DFT results

With DFT-PBE, we obtain for Pb$_{3}$ZrNb$_{2}$O$_{9}$ (Cm) (remark: doubtful: it includes the strain energy of another functional's geometry) a formation energy per atom of -2.27 eV atom⁻¹.
With DFT-PBEsol, we obtain for Cs$_{3}$AgO (P6$_{3}$/mmc) (-1% biaxial strain in the (10-10) plane) a strain-induced change in total energy of 0.679 meV atom⁻¹ and an average in-plane stress (tensile positive) of -0.225 GPa.
With PET-OMAD-S (machine-learned potential), we obtain for PdAuSn$_{8}$ (C222) (-1.5% biaxial strain in the (100) plane) a strain-induced change in total energy of 2.890 meV atom⁻¹ and an average in-plane stress (tensile positive) of -1.340 GPa.
Calculations on C15 ZrMo2 (Fd-3m) with DFT (LDA) yield a cell volume per atom of 17.5 Å3/atom. Experiment gives it a volume of 18.36 Å³/atom (diffraction).